Relaxed structures from a DFT study of Ag on Al's site in AlAs (F-43m)

They can include metastable forms and reference structures, such as a clean host or a free molecule. Learned potentials proposed many of the starting structures, and made any amorphous part.

A periodic cell (AgAl63As64, charge +1, atomic moments summing to 0.6 μB), relaxed in r2SCAN:
128
Lattice="-11.3574 0 11.3574 0 11.3574 11.3574 -11.3574 11.3574 0" pbc="T T T"
Al -5.677 5.68 0.008
Al -8.504 8.518 0.04
Al -2.828 0.049 2.831
Al -5.676 2.843 2.834
Al -8.509 5.668 2.848
Al -2.834 5.667 2.832
Al -5.668 8.507 2.846
Al -11.318 8.508 2.871
Al -8.476 11.358 2.889
As -4.257 4.254 4.257
As -7.095 7.093 4.263
As -9.919 9.936 4.285
As -12.761 12.782 4.271
Al -5.68 0.037 5.678
Al -8.522 2.845 5.677
Al -2.838 2.845 5.682
Al -11.352 5.681 5.68
Al -5.679 5.673 5.679
Al -0.012 5.681 5.677
Al -14.188 8.532 5.687
Al -8.509 8.505 5.695
Al -2.847 8.509 5.668
Al -11.347 11.356 5.692
Al -5.679 11.353 5.679
As -7.101 4.254 7.101
As -9.939 7.091 7.106
As -4.262 7.093 7.096
As -12.773 9.942 7.106
As -7.096 9.935 7.101
As -15.611 12.78 7.106
As -9.932 12.784 7.102
As -12.776 15.616 7.099
Al -8.535 0.052 8.524
Al -5.68 2.844 8.521
Al -14.199 5.69 8.517
Al -8.526 5.667 8.524
Al -2.847 5.672 8.512
Al -17.032 8.534 8.529
Al -11.354 8.518 8.522
Al -5.686 8.51 8.514
Al -0.041 8.52 8.497
Al -14.192 11.36 8.525
Al -8.516 11.357 8.517
Al -11.356 14.2 8.52
Al -8.522 17.045 8.522
As -9.954 4.242 9.941
As -12.777 7.101 9.939
As -7.107 7.094 9.937
As -15.612 9.943 9.944
As -9.939 9.942 9.938
As -4.271 9.946 9.92
As -12.776 12.783 9.94
As -7.101 12.784 9.933
As -15.618 15.615 9.94
As -9.936 15.622 9.936
As -12.781 18.444 9.933
As -18.451 12.78 9.953
Al -5.682 5.681 11.345
Al -2.847 8.528 11.321
Al -5.686 11.358 11.347
Ag -11.365 0.051 11.355
Al -8.529 2.836 11.366
Al -11.359 5.679 11.356
Al -14.194 8.518 11.361
Al -8.523 8.519 11.354
Al -17.028 11.356 11.368
Al -11.358 11.36 11.358
Al -14.197 14.199 11.359
Al -8.518 14.2 11.356
Al -11.357 17.035 11.359
As -12.77 4.242 12.766
As -15.61 7.092 12.776
As -9.942 7.102 12.774
As -18.439 9.939 12.796
As -12.779 9.942 12.776
As -7.106 9.944 12.769
As -15.616 12.784 12.782
As -9.941 12.784 12.775
As -4.261 12.782 12.757
As -18.455 15.622 12.784
As -12.781 15.622 12.779
As -7.096 15.615 12.775
As -9.932 18.441 12.786
As -15.622 18.462 12.778
As -12.805 21.213 12.841
As -21.216 12.775 12.872
Al -8.522 5.691 14.194
Al -11.362 8.519 14.191
Al -5.687 8.534 14.185
Al -14.2 11.357 14.198
Al -8.525 11.361 14.189
Al -22.703 14.201 14.201
Al -17.035 14.2 14.201
Al -11.36 14.2 14.196
Al -14.194 17.046 14.194
As -12.778 7.093 15.607
As -15.618 9.935 15.616
As -9.945 9.944 15.608
As -18.43 12.789 15.645
As -12.785 12.785 15.612
As -7.105 12.781 15.608
As -21.286 15.628 15.625
As -15.621 15.633 15.614
As -9.941 15.617 15.617
As -18.458 18.47 15.613
As -12.783 18.455 15.628
As -15.613 21.297 15.612
Al -8.53 8.534 17.026
Al -11.369 11.358 17.024
Al -19.871 14.202 17.041
Al -14.205 14.204 17.03
Al -17.039 17.054 17.035
As -12.797 9.943 18.436
As -15.647 12.79 18.425
As -9.96 12.787 18.446
As -12.791 15.635 18.439
As -21.293 18.459 18.448
As -18.456 15.633 18.455
As -15.62 18.471 18.456
As -18.464 21.298 18.459
Al -14.236 11.377 19.832
Al -17.04 14.202 19.87
Al -11.393 14.206 19.865
As -12.847 12.781 21.206
As -21.251 21.216 21.25
As -15.625 15.628 21.285
As -18.451 18.46 21.293
Al -14.191 14.195 22.684

A periodic cell (AgAl26As27, charge +2), relaxed in HSE06:
54
Lattice="-8.5181 0 8.5181 0 8.5181 8.5181 -8.5181 8.5181 0" pbc="T T T"
Al -5.656 5.694 0.058
Al -5.694 2.864 2.832
Al -2.832 5.626 2.827
Al -2.883 0.117 2.869
Al -8.472 5.691 2.872
Al -5.603 8.448 2.924
Al -8.54 11.34 2.853
As -4.268 4.25 4.258
As -7.094 7.091 4.31
As -9.931 9.944 4.299
Al -5.659 0.116 5.64
Al -0.069 5.698 5.646
Al -2.916 8.468 5.608
Al -2.842 2.865 5.684
Al -5.7 5.626 5.692
Al -11.346 5.691 5.7
Al -8.518 8.513 5.708
Al -5.7 11.356 5.695
As -7.131 4.214 7.106
As -9.931 7.091 7.111
As -4.317 7.098 7.079
As -12.747 9.943 7.111
As -7.114 9.952 7.106
As -9.94 12.792 7.104
Ag -8.519 0.109 8.525
Al -5.683 2.818 8.493
Al -8.527 5.654 8.516
Al -2.876 5.703 8.451
Al -11.337 8.511 8.523
Al -5.715 8.514 8.51
Al -2.851 11.331 8.521
Al -8.526 11.37 8.518
As -9.93 4.215 9.919
As -7.127 7.095 9.918
As -4.307 9.948 9.917
As -9.94 9.952 9.926
As -7.113 12.793 9.93
As -12.733 7.091 9.951
As -12.786 12.779 9.952
As -10.026 15.571 10.029
As -15.481 9.893 10.091
Al -5.712 5.699 11.331
Al -8.536 8.516 11.328
Al -11.348 11.356 11.343
As -9.963 7.097 12.727
As -7.128 9.95 12.736
As -12.784 9.98 12.777
As -15.607 12.783 12.78
As -9.962 12.786 12.77
As -12.786 15.593 12.775
Al -8.535 11.337 14.182
As -10.065 9.888 15.486
As -15.537 15.569 15.53
As -12.785 12.778 15.604

A periodic cell (AgAl26As27, net moment 2 μB), relaxed in HSE06 with forces of up to 0.11 eV/Å left:
54
Lattice="-8.5181 0 8.5181 0 8.5181 8.5181 -8.5181 8.5181 0" pbc="T T T"
Al -5.661 5.678 0.022
Al -2.846 0.038 2.848
Al -5.677 2.841 2.837
Al -2.83 5.66 2.832
Al -8.509 11.348 2.842
Al -8.496 5.676 2.862
Al -5.642 8.511 2.878
As -4.259 4.257 4.259
As -7.087 7.099 4.279
As -9.932 9.944 4.272
Al -5.675 0.039 5.667
Al -2.84 2.844 5.68
Al -11.352 5.682 5.684
Al -5.684 5.66 5.689
Al -0.023 5.684 5.663
Al -8.513 8.517 5.686
As -7.108 4.239 7.101
As -9.934 7.1 7.103
As -4.272 7.103 7.089
As -12.77 9.943 7.103
As -7.098 9.948 7.1
As -9.938 12.782 7.097
Ag -8.518 0.059 8.521
Al -8.518 5.667 8.517
Al -2.85 5.686 8.495
Al -11.354 8.517 8.521
Al -5.681 8.518 8.515
Al -14.2 11.345 8.525
Al -8.517 11.364 8.519
As -9.932 4.239 9.93
As -12.761 7.099 9.948
As -7.104 7.101 9.93
As -9.939 9.948 9.936
As -4.264 9.945 9.929
As -12.779 12.785 9.941
As -7.096 12.781 9.941
As -15.523 9.95 10.038
As -9.989 15.554 10.009
Al -5.686 5.686 11.35
Al -8.522 8.518 11.351
Al -11.357 11.362 11.358
As -9.948 7.103 12.76
As -7.108 9.948 12.766
As -12.776 9.957 12.779
As -15.611 12.785 12.778
As -9.943 12.785 12.776
As -12.778 15.615 12.777
Al -11.382 8.525 14.171
Al -8.544 11.345 14.195
Al -14.195 11.363 14.198
As -10.017 9.951 15.529
As -12.776 12.785 15.613
As -15.552 15.556 15.559
Al -11.353 11.342 17.012

A periodic cell (AgAl26As27, charge -2), relaxed in HSE06:
54
Lattice="-8.5181 0 8.5181 0 8.5181 8.5181 -8.5181 8.5181 0" pbc="T T T"
As -7.103 7.099 4.244
As -9.944 9.942 4.242
As -4.258 4.264 4.258
Al -5.686 5.69 5.685
Al -8.521 8.518 5.664
Al -11.349 11.354 5.688
As -7.093 4.246 7.096
As -9.94 7.092 7.094
As -4.244 7.096 7.104
As -12.793 9.941 7.093
As -7.093 9.943 7.095
As -9.937 12.799 7.099
Ag -8.524 0.06 8.514
Al -8.518 5.658 8.52
Al -11.371 8.517 8.515
Al -5.663 8.518 8.522
Al -8.518 11.372 8.518
Al -14.211 11.339 8.565
Al -11.335 14.216 8.572
As -9.942 4.244 9.944
As -12.793 7.099 9.933
As -7.093 7.093 9.942
As -9.941 9.943 9.943
As -4.241 9.941 9.945
As -12.776 12.776 9.923
As -7.099 12.799 9.936
As -15.568 9.981 9.987
As -9.96 15.594 9.964
Al -11.349 5.692 11.35
Al -14.213 8.558 11.341
Al -16.989 11.339 11.343
Al -5.688 11.354 11.349
Al -8.569 14.216 11.336
Al -11.34 16.981 11.342
Al -8.515 8.517 11.372
Al -11.371 11.364 11.376
Al -14.185 14.175 11.369
As -9.932 7.098 12.794
As -12.776 9.916 12.778
As -7.091 9.94 12.793
As -15.631 12.776 12.778
As -9.919 12.775 12.778
As -12.777 15.624 12.778
Al -11.34 8.556 14.215
Al -8.561 11.338 14.213
Al -14.179 11.364 14.182
Al -16.983 14.216 14.22
Al -11.366 14.173 14.187
Al -14.213 16.982 14.214
As -9.988 9.985 15.564
As -12.776 12.776 15.634
As -15.593 15.595 15.593
Al -11.341 11.338 16.991
Al -14.218 14.217 16.984

A periodic cell (AgAl26As27, charge -1, net moment 1 μB), relaxed in HSE06:
54
Lattice="-8.5181 0 8.5181 0 8.5181 8.5181 -8.5181 8.5181 0" pbc="T T T"
Al -11.326 8.518 2.812
As -9.926 9.947 4.244
As -4.255 4.259 4.255
As -7.09 7.101 4.25
Al -5.711 0.008 5.71
Al -11.358 5.684 5.684
Al -5.68 5.68 5.682
Al -8.513 8.517 5.667
Al -11.363 11.341 5.674
Al -8.522 14.185 5.673
As -7.098 4.259 7.101
As -9.935 7.112 7.104
As -4.247 7.101 7.091
As -12.794 9.949 7.113
As -7.096 9.94 7.097
As -9.947 12.767 7.092
Ag -8.531 0.036 8.527
Al -8.519 5.673 8.521
Al -11.37 8.519 8.526
Al -5.664 8.517 8.514
Al -8.519 11.357 8.52
Al -11.362 14.185 8.521
Al -5.677 14.187 8.522
Al -14.215 11.362 8.566
As -9.937 4.255 9.939
As -12.792 7.105 9.946
As -7.101 7.112 9.936
As -9.944 9.945 9.945
As -4.24 9.945 9.927
As -12.781 12.79 9.941
As -7.093 12.768 9.947
As -15.57 9.981 9.989
As -9.958 15.526 9.965
Al -11.352 5.684 11.35
Al -16.992 11.361 11.343
Al -5.68 5.686 11.361
Al -8.524 8.518 11.37
Al -14.207 8.563 11.352
Al -5.672 11.341 11.36
Al -11.369 11.366 11.374
Al -8.52 14.184 11.368
As -9.946 7.104 12.788
As -12.779 9.936 12.782
As -7.111 9.95 12.791
As -15.616 12.789 12.778
As -9.939 12.789 12.784
As -12.779 15.637 12.783
Al -11.348 8.562 14.207
Al -14.188 11.364 14.192
Al -8.561 11.363 14.214
As -9.983 9.984 15.563
As -12.777 12.789 15.621
As -15.599 15.533 15.594
Al -11.337 11.358 16.992

A periodic cell (AgAl26As27, charge +1, net moment 3 μB), relaxed in HSE06:
54
Lattice="-8.5181 0 8.5181 0 8.5181 8.5181 -8.5181 8.5181 0" pbc="T T T"
Al -2.852 2.853 0.037
Al -5.662 5.659 0.031
Al -5.669 2.847 2.836
Al -2.85 5.682 2.837
Al -2.856 0.041 2.86
Al -0.058 2.853 2.854
Al -8.482 5.653 2.877
Al -5.662 8.499 2.869
As -4.257 4.266 4.258
As -7.096 7.103 4.278
As -9.942 9.937 4.283
Al -0.04 5.659 5.646
Al -2.856 8.501 5.649
Al -5.66 0.04 5.659
Al -2.846 2.847 5.681
Al -8.454 2.85 5.664
Al -11.345 5.678 5.696
Al -5.665 5.682 5.68
Al -8.516 8.516 5.696
Al -5.685 11.348 5.679
As -7.089 4.279 7.102
As -9.939 7.104 7.107
As -4.255 7.108 7.097
As -12.765 9.937 7.101
As -7.099 9.946 7.102
As -9.937 12.774 7.098
Al -5.663 2.852 8.481
Al -8.517 5.686 8.518
Al -2.856 5.661 8.486
Al -11.355 8.516 8.527
Al -5.68 8.519 8.51
Al -8.518 11.357 8.519
Ag -8.521 17.033 8.521
As -9.943 4.279 9.934
As -12.781 7.107 9.939
As -7.096 7.106 9.928
As -9.938 9.945 9.934
As -4.268 9.938 9.935
As -12.778 12.771 9.95
As -7.099 12.774 9.941
As -15.547 10.016 10.019
As -10.009 15.534 10.027
Al -5.69 5.681 11.342
Al -8.519 8.517 11.34
Al -11.351 11.347 11.361
As -9.94 7.106 12.757
As -12.778 9.948 12.778
As -7.09 9.936 12.752
As -15.612 12.769 12.762
As -9.942 12.762 12.798
As -12.776 15.598 12.778
As -10.006 10.017 15.534
As -15.545 15.537 15.532
As -12.775 12.769 15.607

A periodic cell (AgAl26As27, charge +1, net moment 1 μB), relaxed in HSE06:
54
Lattice="-8.5181 0 8.5181 0 8.5181 8.5181 -8.5181 8.5181 0" pbc="T T T"
Al -5.646 5.658 0.055
Al -2.833 0.063 2.836
Al -5.663 2.843 2.839
Al -0.023 2.841 2.831
Al -8.475 5.646 2.893
Al -5.653 8.521 2.874
As -4.258 4.267 4.257
As -7.085 7.104 4.275
As -9.926 9.942 4.275
Al -0.063 5.669 5.643
Al -5.69 0.095 5.677
Al -2.846 2.847 5.671
Al -11.349 5.69 5.696
Al -5.674 5.676 5.689
Al -8.51 8.512 5.689
Al -5.682 11.352 5.685
As -7.111 4.262 7.095
As -9.936 7.106 7.104
As -4.259 7.115 7.088
As -12.761 9.949 7.113
As -7.099 9.942 7.101
As -9.938 12.765 7.097
Al -5.692 2.847 8.505
Al -8.514 5.685 8.517
Al -2.861 5.672 8.478
Al -11.35 8.516 8.526
Al -5.682 8.513 8.512
Ag -0.018 8.53 8.518
Al -8.517 11.352 8.52
As -9.936 4.259 9.922
As -12.769 7.109 9.948
As -7.101 7.108 9.934
As -9.94 9.947 9.94
As -4.261 9.941 9.917
As -12.788 12.78 9.946
As -7.095 12.764 9.942
As -15.536 9.956 10.017
As -9.973 15.488 10.024
Al -11.357 5.672 11.349
Al -5.696 5.691 11.344
Al -8.522 8.518 11.349
Al -11.357 11.361 11.361
As -9.956 7.112 12.757
As -12.777 9.96 12.78
As -7.118 9.961 12.756
As -15.607 12.772 12.77
As -9.955 12.784 12.787
As -12.786 15.617 12.782
Al -11.363 8.547 14.186
Al -8.546 11.367 14.2
As -9.974 9.953 15.541
As -15.535 15.499 15.541
As -12.77 12.771 15.604
Al -11.336 11.346 17.022

A periodic cell (AgAl26As27, charge +2), relaxed in DD-RSH-CAM:
54
Lattice="-8.5181 0 8.5181 0 8.5181 8.5181 -8.5181 8.5181 0" pbc="T T T"
Al -5.655 5.694 0.058
Al -5.694 2.865 2.832
Al -2.832 5.625 2.827
Al -2.885 0.117 2.87
Al -8.472 5.691 2.872
Al -5.603 8.448 2.923
Al -8.54 11.342 2.854
As -4.268 4.249 4.258
As -7.093 7.09 4.31
As -9.932 9.944 4.3
Al -5.657 0.116 5.639
Al -0.069 5.698 5.645
Al -2.915 8.469 5.609
Al -2.842 2.865 5.684
Al -5.7 5.625 5.693
Al -11.346 5.692 5.7
Al -8.518 8.513 5.707
Al -5.701 11.357 5.696
As -7.131 4.215 7.106
As -9.93 7.091 7.112
As -4.318 7.098 7.078
As -12.746 9.943 7.111
As -7.115 9.952 7.107
As -9.94 12.792 7.104
Ag -8.517 0.103 8.527
Al -5.682 2.82 8.493
Al -8.527 5.654 8.516
Al -2.877 5.702 8.451
Al -11.338 8.511 8.523
Al -5.715 8.514 8.51
Al -2.852 11.332 8.52
Al -8.526 11.371 8.518
As -9.93 4.215 9.919
As -7.128 7.096 9.918
As -4.307 9.949 9.917
As -9.94 9.951 9.925
As -7.113 12.792 9.93
As -12.732 7.09 9.952
As -12.787 12.779 9.953
As -10.038 15.56 10.039
As -15.473 9.906 10.098
Al -5.713 5.7 11.33
Al -8.536 8.516 11.329
Al -11.348 11.357 11.342
As -9.963 7.096 12.726
As -7.127 9.951 12.736
As -12.784 9.982 12.777
As -15.606 12.783 12.779
As -9.962 12.786 12.77
As -12.786 15.591 12.775
Al -8.536 11.338 14.181
As -10.07 9.897 15.481
As -15.526 15.559 15.519
As -12.785 12.778 15.603

A periodic cell (AgAl26As27, net moment 2 μB), relaxed in DD-RSH-CAM:
54
Lattice="-8.5181 0 8.5181 0 8.5181 8.5181 -8.5181 8.5181 0" pbc="T T T"
Al -5.658 5.676 0.025
Al -2.848 0.043 2.847
Al -5.678 2.841 2.838
Al -8.494 5.673 2.865
Al -5.644 8.511 2.876
As -4.259 4.261 4.259
As -7.085 7.098 4.276
As -9.929 9.948 4.269
Al -5.674 0.044 5.668
Al -2.838 2.844 5.68
Al -11.352 5.679 5.685
Al -5.687 5.658 5.693
Al -0.026 5.683 5.66
Al -8.513 8.514 5.685
As -7.11 4.236 7.1
As -9.932 7.098 7.104
As -4.269 7.104 7.084
As -12.77 9.947 7.107
As -7.099 9.946 7.101
As -9.938 12.785 7.097
Ag -8.518 0.065 8.52
Al -8.518 5.661 8.518
Al -2.853 5.684 8.492
Al -11.354 8.514 8.522
Al -5.679 8.515 8.515
Al -14.203 11.347 8.527
Al -8.517 11.364 8.519
As -9.934 4.235 9.928
As -7.105 7.101 9.93
As -9.937 9.946 9.935
As -4.263 9.951 9.925
As -12.776 12.784 9.939
As -7.096 12.784 9.94
As -12.763 7.099 9.951
As -15.518 9.958 10.042
As -10 15.542 10.019
Al -11.344 5.658 11.347
Al -5.687 5.683 11.349
Al -8.522 8.515 11.354
Al -17.024 11.349 11.357
Al -11.355 11.362 11.359
As -9.952 7.104 12.764
As -12.777 9.957 12.778
As -7.111 9.952 12.768
As -15.614 12.786 12.779
As -9.94 12.786 12.775
As -12.778 15.618 12.777
Al -11.379 8.53 14.174
Al -8.551 11.345 14.198
Al -14.195 11.362 14.199
As -10.019 9.958 15.528
As -15.54 15.543 15.548
As -12.779 12.786 15.616
Al -11.35 11.342 17.005

A periodic cell (AgAl26As27, charge -2), relaxed in DD-RSH-CAM:
54
Lattice="-8.5181 0 8.5181 0 8.5181 8.5181 -8.5181 8.5181 0" pbc="T T T"
As -7.103 7.099 4.243
As -9.944 9.942 4.242
As -4.258 4.264 4.258
Al -5.686 5.69 5.685
Al -8.521 8.518 5.664
Al -11.349 11.354 5.687
As -7.093 4.246 7.096
As -9.94 7.093 7.095
As -4.243 7.096 7.104
As -12.793 9.941 7.093
As -7.094 9.943 7.095
As -9.938 12.8 7.099
Ag -8.524 0.061 8.514
Al -8.518 5.658 8.52
Al -11.371 8.517 8.515
Al -5.663 8.518 8.522
Al -8.518 11.371 8.518
Al -14.21 11.34 8.565
Al -11.337 14.214 8.572
As -9.942 4.244 9.944
As -12.793 7.099 9.933
As -7.093 7.093 9.941
As -9.941 9.943 9.942
As -4.241 9.941 9.946
As -12.776 12.776 9.923
As -7.099 12.8 9.936
As -15.563 9.986 9.992
As -9.965 15.589 9.969
Al -11.35 5.692 11.35
Al -14.212 8.557 11.343
Al -16.989 11.34 11.345
Al -5.688 11.354 11.349
Al -8.569 14.214 11.338
Al -11.342 16.981 11.344
Al -8.515 8.516 11.372
Al -11.371 11.363 11.376
Al -14.186 14.174 11.369
As -9.932 7.098 12.794
As -12.775 9.916 12.778
As -7.091 9.94 12.793
As -15.631 12.776 12.778
As -9.92 12.775 12.779
As -12.777 15.623 12.778
Al -11.342 8.555 14.213
Al -8.56 11.34 14.211
Al -14.179 11.363 14.182
Al -16.983 14.214 14.218
Al -11.366 14.173 14.187
Al -14.211 16.982 14.213
As -9.993 9.989 15.559
As -12.776 12.775 15.634
As -15.588 15.591 15.588
Al -11.343 11.34 16.992
Al -14.217 14.215 16.984

A periodic cell (AgAl26As27, charge -1, net moment 1 μB), relaxed in DD-RSH-CAM:
54
Lattice="-8.5181 0 8.5181 0 8.5181 8.5181 -8.5181 8.5181 0" pbc="T T T"
Al -5.672 5.668 0.011
Al -2.81 0.01 2.813
Al -8.511 5.662 2.855
As -9.922 9.948 4.249
As -4.262 4.263 4.262
As -7.09 7.108 4.253
Al -5.71 0.015 5.709
Al -11.36 5.682 5.682
Al -5.685 5.685 5.687
Al -0.011 5.665 5.669
Al -8.514 8.516 5.674
Al -11.364 11.341 5.673
As -7.097 4.256 7.099
As -9.939 7.107 7.103
As -4.25 7.107 7.091
As -7.09 9.945 7.093
As -12.792 9.952 7.114
As -9.946 12.762 7.093
Ag -8.527 0.028 8.523
Al -8.515 5.673 8.518
Al -2.849 5.664 8.513
Al -11.369 8.519 8.523
Al -5.67 8.515 8.515
Al -8.519 11.35 8.52
Al -14.213 11.363 8.566
As -9.935 4.259 9.937
As -12.785 7.109 9.948
As -7.1 7.107 9.94
As -9.948 9.945 9.948
As -4.246 9.947 9.923
As -12.779 12.791 9.942
As -7.093 12.763 9.945
As -15.569 9.985 9.992
As -9.97 15.51 9.977
Al -16.993 11.364 11.345
Al -11.354 5.681 11.352
Al -5.678 5.684 11.363
Al -8.522 8.519 11.369
Al -14.205 8.564 11.352
Al -5.671 11.342 11.362
Al -11.37 11.366 11.375
As -9.949 7.107 12.782
As -12.777 9.934 12.78
As -7.111 9.953 12.789
As -15.617 12.791 12.78
As -9.939 12.79 12.782
As -12.778 15.64 12.781
Al -11.348 8.563 14.205
Al -14.183 11.367 14.187
Al -8.562 11.364 14.212
As -9.986 9.987 15.562
As -12.778 12.79 15.622
As -15.586 15.516 15.581
Al -11.339 11.36 16.993

A periodic cell (AgAl26As27, charge +1, net moment 3 μB), relaxed in DD-RSH-CAM:
54
Lattice="-8.5181 0 8.5181 0 8.5181 8.5181 -8.5181 8.5181 0" pbc="T T T"
Ag -0.004 -0.001 0.003
Al -2.853 2.853 0.038
Al -5.66 5.657 0.031
Al -5.668 2.847 2.836
Al -2.85 5.682 2.837
Al -2.857 0.041 2.861
Al -0.059 2.854 2.855
Al -8.482 5.651 2.879
Al -5.661 8.498 2.871
As -4.257 4.266 4.259
As -7.096 7.103 4.279
As -9.942 9.937 4.284
Al -0.04 5.658 5.644
Al -2.858 8.5 5.647
Al -5.659 0.04 5.658
Al -2.846 2.847 5.682
Al -8.452 2.851 5.663
Al -11.345 5.678 5.696
Al -5.665 5.682 5.68
Al -8.516 8.516 5.696
Al -5.685 11.348 5.679
As -7.089 4.28 7.102
As -9.939 7.105 7.107
As -4.256 7.108 7.097
As -12.764 9.937 7.101
As -7.1 9.946 7.102
As -9.937 12.774 7.097
Al -5.662 2.852 8.48
Al -8.517 5.686 8.518
Al -2.857 5.66 8.486
Al -11.355 8.516 8.527
Al -5.68 8.519 8.51
Al -8.518 11.357 8.519
As -9.943 4.28 9.934
As -12.781 7.106 9.939
As -7.096 7.106 9.928
As -9.938 9.945 9.934
As -4.269 9.938 9.935
As -7.099 12.774 9.941
As -15.538 10.024 10.029
As -12.778 12.771 9.951
As -10.016 15.526 10.035
Al -5.691 5.682 11.342
Al -8.519 8.517 11.34
Al -11.351 11.346 11.36
As -9.941 7.106 12.757
As -12.778 9.95 12.778
As -7.09 9.936 12.751
As -15.611 12.768 12.761
As -9.943 12.76 12.799
As -12.776 15.597 12.778
As -10.015 10.026 15.524
As -15.538 15.529 15.524
As -12.774 12.769 15.606

A periodic cell (AgAl26As27, charge +1, net moment 1 μB), relaxed in DD-RSH-CAM:
54
Lattice="-8.5181 0 8.5181 0 8.5181 8.5181 -8.5181 8.5181 0" pbc="T T T"
Ag -0.014 0.005 0.008
Al -5.651 5.666 0.054
Al -2.841 0.06 2.846
Al -5.666 2.843 2.837
Al -0.019 2.837 2.833
Al -2.838 5.668 2.832
Al -8.476 5.651 2.892
Al -5.65 8.513 2.877
As -4.256 4.262 4.256
As -7.085 7.103 4.28
As -9.926 9.942 4.274
Al -0.064 5.671 5.643
Al -5.681 0.1 5.667
Al -2.842 2.848 5.673
Al -11.348 5.691 5.7
Al -5.673 5.67 5.687
Al -8.511 8.513 5.689
Al -5.684 11.351 5.689
As -7.108 4.258 7.092
As -9.933 7.106 7.108
As -4.264 7.111 7.088
As -7.1 9.94 7.105
As -12.764 9.955 7.113
As -9.939 12.771 7.099
Al -5.691 2.849 8.51
Al -8.514 5.676 8.515
Al -2.862 5.675 8.482
Al -11.35 8.521 8.522
Al -5.68 8.513 8.515
Al -8.516 11.355 8.518
As -9.936 4.255 9.925
As -12.763 7.109 9.945
As -7.107 7.107 9.93
As -4.259 9.942 9.921
As -9.94 9.95 9.937
As -12.787 12.784 9.947
As -7.096 12.769 9.94
As -15.523 9.96 10.026
As -9.993 15.487 10.041
Al -5.699 5.693 11.343
Al -8.52 8.522 11.347
Al -11.359 11.362 11.359
As -9.954 7.114 12.753
As -12.779 9.96 12.779
As -7.121 9.966 12.757
As -15.604 12.772 12.772
As -9.958 12.789 12.781
As -12.786 15.608 12.784
Al -11.374 8.537 14.179
Al -8.551 11.373 14.195
As -9.979 9.95 15.527
As -15.517 15.502 15.512
As -12.769 12.769 15.607
Al -11.333 11.339 17.026

A periodic cell (AgAl26As27, charge +1, net moment 1 μB), relaxed in HSE06:
54
Lattice="-8.5181 0 8.5181 0 8.5181 8.5181 -8.5181 8.5181 0" pbc="T T T"
Al -5.651 5.655 0.032
Ag -8.506 8.513 0.013
Al -2.857 2.855 0.057
Al -5.678 2.847 2.841
Al -2.842 5.68 2.841
Al -2.857 0.037 2.86
Al -0.041 2.853 2.858
Al -8.49 5.655 2.867
Al -5.653 8.506 2.866
As -4.265 4.272 4.255
As -7.092 7.102 4.259
As -9.941 9.939 4.277
Al -5.659 0.037 5.662
Al -8.467 2.853 5.663
Al -2.845 2.853 5.672
Al -11.342 5.678 5.693
Al -5.678 5.681 5.677
Al -0.03 5.658 5.655
Al -8.509 8.514 5.682
Al -2.86 8.496 5.658
Al -5.678 11.345 5.684
As -7.1 4.274 7.102
As -9.935 7.11 7.102
As -4.265 7.105 7.097
As -12.759 9.94 7.095
As -7.102 9.942 7.102
As -9.938 12.774 7.098
Al -5.661 2.854 8.474
Al -8.516 5.69 8.52
Al -2.864 5.658 8.486
Al -11.354 8.514 8.527
Al -5.686 8.515 8.516
Al -8.515 11.359 8.522
As -9.932 4.275 9.939
As -12.776 7.103 9.945
As -7.1 7.106 9.937
As -9.935 9.942 9.934
As -4.274 9.935 9.942
As -7.097 12.78 9.941
As -15.537 10.02 10.017
As -12.782 12.769 9.95
As -10.016 15.536 10.017
Al -5.69 5.681 11.348
Al -8.521 8.515 11.351
Al -11.352 11.345 11.359
As -9.939 7.104 12.772
As -12.773 9.949 12.782
As -7.095 9.935 12.764
As -15.605 12.769 12.773
As -9.946 12.767 12.789
As -12.774 15.598 12.781
As -15.537 15.535 15.54
As -10.005 10.012 15.553
As -12.765 12.767 15.608
